Simulation summary

formula & space group & case & theory & remark & result & measured \\
\hline
MoSe$_2$ & - & sheet, 180°-twisted bilayer, Se-on-Mo stacking & r²SCAN+rVV10 & - & electron affinity (EA) 4.07 eV & - \\
LiAgF$_2$ & P6$_3$/mmc, #194 & - & PBE & - & average volume per atom 11.7 Å³ per atom & - \\
PtPdSi$_2$ & Pmc2$_1$, #26 & - & PET-OMAD-S (machine-learned potential) & - & formation energy per atom -0.68 eV atom⁻¹ & - \\
Cd2STe & P3m1 & - & PET-OMat-S (machine-learned potential) & - & formation energy per atom -0.51 eV atom⁻¹ & - \\
HgPbMg$_2$Se$_4$ & P3m1, #156 & 1/1 SL & MS2 & - & direction-averaged hole mass m$_h$ (harmonic mean) 0.304 m_e & - \\
CaMg2Bi2 & P-3m1 & - & r2SCAN & - & average volume per atom 30.1 Å³ per atom & volume 29.57 Å³/atom (173 K, diffraction) \\
MnFeW$_2$Si$_4$ & Pmm2, #25 & 1/1 SL & PBE & - & net magnetic moment μ 0.24 Bohr magnetons per atom & - \\
InSe & - & sheet, bilayer, 180° twist, Se on top of Se & HSE06@PBE & - & calculated energy gap 1.83 eV & - \\
Co$_2$NiPtGe$_2$Si$_2$ & Pmm2, #25 & 1/1 SL & PET-OMat-S (machine-learned potential) & doubtful & polycrystalline shear modulus in the Voigt-Reuss-Hill approximation 56.46 GPa; Young's modulus (Voigt–Reuss–Hill average) 152.3 GPa; C$_{11}$ 187.8 GPa; C$_{12}$ 165.4 GPa; C$_{13}$ 126.1 GPa; C$_{33}$ 322.0 GPa & - \\
ordered Mo$_{0.5}$W$_{0.5}$GeSi & Cmm2, #35 & 2/2 SL & PET-OMat-S (machine-learned potential) & - & formation energy per atom -0.18 eV atom⁻¹ & - \\
ordered Na$_{0.5}$Li$_{0.5}$Se & P6$_3$/mmc, #194 & - & PBE+D3(BJ) & doubtful: it includes the strain energy of another functional's geometry & formation energy per atom -0.84 eV atom⁻¹ & - \\
ordered GaSe$_{0.5}$S$_{0.5}$ & - & sheet, 180°-twisted bilayer, S-on-Ga stacking & r²SCAN+rVV10 & doubtful & E$_{vac}$ − E$_{VBM}$ 5.78 eV & - \\
SbBiSeTe$_2$ & - & sheet, 180°-twisted bilayer, Te-on-Se stacking & r²SCAN+rVV10 & doubtful & electron affinity (EA) 4.40 eV & - \\
Ta$_3$Nb$_3$As$_2$P$_4$ & Imm2, #44 & 1/1 SL & PBE & - & calculated energy gap 0.00 eV & - \\
HfScN$_2$ & P4/mmm, #123 & 1/1 SL & SevenNet-l3i5 (machine-learned potential) & - & average volume per atom 11.5 Å³ per atom & - \\
WSSe & - & sheet, bilayer, 0° twist, Se atop W & PBE+D3(BJ) & - & cell length a 3.218 Å; mean nearest-neighbour (NN) spacing 2.454 Å; out-of-plane distance between the outermost atoms 9.524 Å; vertical separation of the two layer centers 6.262 Å & - \\
Fe$_2$CuPtNi$_4$ & P2/m, #10 & 2/2 SL & RPBE & - & density of states N(E) averaged over approximately E$_F$ ± 0.4 eV 1.018 states/eV per atom; DOS spin polarization near E$_F$ -63.31 %; largest single-site spin moment (m$_{max}$) 2.949 Bohr magnetons & - \\
PbBrCl & Cmmm, #65 & 1/1 SL & PBE & - & average distance d$_{avg}$ from Cl to the 3 nearest atoms 2.933 Å & - \\
CoBr$_2$ & - & sheet & rev-vdW-DF2 & - & largest single-site spin moment (m$_{max}$) 2.424 Bohr magnetons & - \\
AsSbSe2Te & - & sheet, two layers, turned 180°, Se over As & PBE+D3(BJ) & - & interlayer binding energy of the bilayer 0.407 J m⁻² & - \\
GaS & - & sheet, two layers, turned 180°, S over a hollow & vdW-DF-cx & - & electron affinity (EA) 3.98 eV & - \\
ThGeTe & I4/mmm, #139 & - & SevenNet-0 (machine-learned potential) & - & formation energy per atom -1.03 eV atom⁻¹ & - \\
TiS$_2$ & - & sheet & r2SCAN & - & E$_{vac}$ − E$_{VBM}$ 5.93 eV & - \\
InS & - & sheet & vdW-DF-cx & doubtful: it includes the strain energy of another functional's geometry & formation energy per atom -0.57 eV atom⁻¹ & - \\
Mg$_6$SSe$_5$ & Cm, #8 & - & r2SCAN & - & average distance d$_{avg}$ from Mg to the 4 nearest atoms 2.552 Å & - \\
tetrataenite (NiFe) & - & - & PBE & - & cell length a 2.510 Å; lattice parameter c 3.582 Å; density 8.426 g/cm^3; mean nearest-neighbour (NN) spacing 2.510 Å; average distance d$_{avg}$ from Ni to the 12 nearest atoms 2.518 Å & a = 2.533, c = 3.582 Å (diffraction); NiFe (tetrataenite, P4/mmm): density 8.28 g/cm³ \\
InTe & - & sheet, bilayer, 0° twist, Te atop Te & optB86b-vdW & - & E$_{vac}$ − E$_{VBM}$ 5.34 eV & - \\
SnSSe & - & sheet & HSEsol & doubtful & E$_{vac}$ − E$_{VBM}$ 6.87 eV & - \\
CsTaS3 & P63mc & - & PBEsol & - & formation energy per atom -1.17 eV atom⁻¹ & - \\
WMoS4 & P-6m2 & - & PBE & doubtful: it includes the strain energy of another functional's geometry & formation energy per atom -0.92 eV atom⁻¹ & - \\
ordered PdSi$_{0.25}$Ge$_{0.75}$ & Pm, #6 & - & PET-OMat-S (machine-learned potential) & - & average volume per atom 16.2 Å³ per atom & - \\
MoWRu4Co2 & P-6m2 & 1 + 1 superlattice & LDA & doubtful & formation energy per atom 0.14 eV atom⁻¹ & - \\